DFT results

Compound; Space group; System; Theory; Remark; Result; experimental value
TiAl₂; Fm3̄m; cell parameters taken from PtAl₂; PBE; -; softest optical mode frequency at q = 0 (negative if unstable) 287.7 cm-1; -
alpha-LiH₂N; -; (110) plane strained biaxially by -4.5%, remaining dimensions unchanged; PBEsol; -; "softest optical mode frequency at q = 0 (negative if unstable) 101.3 cm-1; average high-frequency dielectric constant 2.925; isotropically averaged refractive index n(λ → ∞) 1.710"; -
ordered Sn₁.₅Ge₀.₅C; P3m1; -3.6% equibiaxial strain in (0001); PBEsol; -; "unit cell dimension a 3.614 Å; cell parameter along the c axis 20.36 Å; mass density 6.527 g cm⁻³; mean nearest-neighbour distance 2.271 Å; shortest C nearest-neighbour distance 2.179 Å; maximum first-shell bond length around carbon 2.250 Å"; -
ScSi₂TaO₈; I4̄m2; [001] axis strained uniaxially by -2%; optB86b-vdW; -; calculated Eg^dir 3.813 eV; -
InScSe3; P63/mmc; -; LDA; -; "single-crystal elastic constant C44 22.92 GPa; polycrystalline Poisson's ratio ν (Hill average) 0.392"; -
RhCuAl₄; P4/mmm; -; r²SCAN; -; cell volume per atom 16.4 Å³/atom; -
ordered In₀.₇₅Ga₀.₂₅Te; P3m1; -; PBEsol+D3; without LO-TO splitting; highest optical phonon frequency at Γ 249 cm-1; -
ordered Cd₀.₅Zn₀.₅S; P6̄m2; -; rVV10; -; formation energy -0.52 eV/atom; -
lead selenide; -; two-dimensional crystal; HSE06; -; calculated Eg^dir 1.824 eV; -
A15 Mo₃Ga; -; [001] axis strained uniaxially by +1.5%; PET-OMat-S (machine-learned potential); -; "strain energy 3.306 meV atom⁻¹; uniaxial tensile stress (negative in compression) 4.339 GPa"; -
bismuth telluride; -; two-dimensional crystal; HSE06; -; ionization potential (IP) 5.84 eV; -
ordered PbS₀.₅Se₀.₅; P4/mmm; -; PBEsol; -; "unit cell dimension a 4.244 Å; cell parameter along the c axis 6.003 Å; mass density 8.069 g cm⁻³; mean nearest-neighbour distance 3.001 Å"; -
FeNi; P3m1; on the lattice of RuNi; PBE; -; net spin moment 1.66 Bohr magnetons per atom; unstrained Fe0.5Ni0.5 (alloy, Fm-3m): saturation moment per atom = 1.69 μB (experimental value quoted from Swartzendruber et al.)
Hf₃SSe₅; R3; (0001) plane strained biaxially by +1%, remaining dimensions unchanged; r²SCAN+D3(BJ); -; effective mass of electrons 0.55 m_e; -
CoNiIn₂; P4/mmm; -1.6% equibiaxial strain in (001); MACE-MPA-0 (machine-learned potential); without LO-TO splitting; highest optical phonon frequency at Γ 177 cm-1; -
LiMg₆InO₈; P4/mmm; -; r²SCAN+rVV10; doubtful: it includes the strain energy of another functional's geometry; formation energy -2.76 eV/atom; -
CrMnV₂O₈; C2/m; -0.5% equibiaxial strain in (001); PBE; -; "maximum local spin moment 3.630 Bohr magnetons; strain energy 0.387 meV atom⁻¹; avg. in-plane stress (+ = tension) -1.060 GPa"; -
ordered GaTe₀.₅Se₀.₅; R3m; -; PBE+D3(BJ); -; formation energy -0.41 eV/atom; -
Hg₃Bi₂S₂Cl₈; C2/m; -2% equibiaxial strain in (001); PBE+D3(BJ); -; cell volume per atom 26.3 Å³/atom; unstrained Hg3Bi2S2Cl8 (C2/m): volume = 26.40 Å³/atom (293 K, diffraction)
CrTiCN; P4/mmm; -3% uniaxial strain along [100], other dimensions held; LDA; not the ground state; "mean nearest-neighbour distance 2.027 Å; shortest C nearest-neighbour distance 2.027 Å; maximum first-shell bond length around carbon 2.050 Å"; -
Ga₂NAs; R3m; shear strain of +1.5% between the [112̄0] and [0001] directions; PBE; -; calculated VBM–CBM gap 0.00 eV; -
GaAlCO; P3m1; [0001] axis strained uniaxially by +2.4%; PBEsol; -; "average DOS within approximately ±0.2 eV of the Fermi level 0.090 states/eV per atom; strain energy 1.428 meV atom⁻¹; uniaxial tensile stress (negative in compression) 1.647 GPa"; -
ordered Ta₀.₅Nb₀.₅C; P4/mmm; -; PBE; -; formation energy -0.64 eV/atom; -
CaMg2Bi2; P-3m1; +1% biaxial strain in the (0001) plane, other dimensions held; r²SCAN; without LO-TO splitting; highest optical phonon frequency at Γ 237 cm-1; -